Calculated properties

compound & space group & case & measured & functional & remark & result \\
\hline
Ca2AlTaO6 & P21/c & - & - & revPBE & - & calculated band gap 4.2 eV \\
otavite (CdCO3) & R-3c, #167 & - & volume = 11.39 Å³/atom (diffraction) & HSE06+D3 & - & volume 11 Å³ per atom \\
PbVO2(SeO3)F & Pbca, #61 & - & a = 8.147, b = 13.026, c = 9.812 Å (293 K, diffraction, on the paper's own axes) & r2SCAN+rVV10 & - & lattice constant a 8.086 Å; lattice constant b 12.870 Å; lattice constant c 9.758 Å \\
Li2MoO3(TeO3) & P21/c, #14 & - & - & HSE06, corrected for spin-orbit coupling & - & formation energy -1.8 eV per atom \\
hexagonal HoMnO3 & P63cm, #185 & - & volume = 12.43 Å³/atom (diffraction) & r²SCAN & - & volume 12 Å³ per atom \\
rutile NiF2 & P42/mnm & - & volume = 11.12 Å³/atom (diffraction) & rev-vdW-DF2 & - & volume 11 Å³ per atom \\
BaSm2ZnO5 & Pnma, #62 & - & - & r2SCANh & - & electronic permittivity 4.12 \\
BaV2O5(SeO3) & Pnma & on the r2SCAN structure & band gap = 2.13 eV (powder, UV-vis diffuse reflectance) & TASK & - & calculated least direct gap 2.49 eV \\
CaTe2O5 & P21/c, #14 & - & - & r2SCANh & - & lattice constant a 9.448 Å; lattice constant b 5.729 Å; lattice constant c 11.067 Å; cell angle β 114.65 degrees \\
rock-salt MgS & Fm-3m & - & highest zone-centre phonon = 240 cm⁻¹ (infrared spectroscopy) & PET-OMat, harmonic, on a structure that the potential relaxed and DFT didn't & without LO-TO splitting & highest zone-center phonon 231 cm⁻¹ \\
orthoferrite TmFeO3 & - & - & - & HSE06+D3 & of the electrons alone, at long wavelengths & refractive index 2.22; birefringence 0.0590 \\
KEuGeS4 & P21, #4 & - & band gap = 1.71 eV (monoclinic) & HSE06+D3 & - & calculated band gap 1.0 eV \\
CsDyZnTe3 & Cmcm, #63 & - & a = 4.384, b = 16.709, c = 11.619 Å (153 K, diffraction, on the paper's own axes) & AM05 & - & lattice constant a 4.365 Å; lattice constant b 17.221 Å; lattice constant c 11.545 Å \\
Li2In2SiSe6 & Cc & - & volume = 25.07 Å³/atom (296 K, diffraction) & r2SCANh & - & volume 26 Å³ per atom \\
L12 NbRh3 & - & - & - & vdW-DF-cx & - & elastic constant C33 440 GPa; elastic constant C44 200 GPa; elastic constant C66 200 GPa \\
wurtzite CdSe & - & at the r2SCAN+rVV10 geometry & electronic permittivity = 6.4 & r²SCAN & - & electronic permittivity 6.36 \\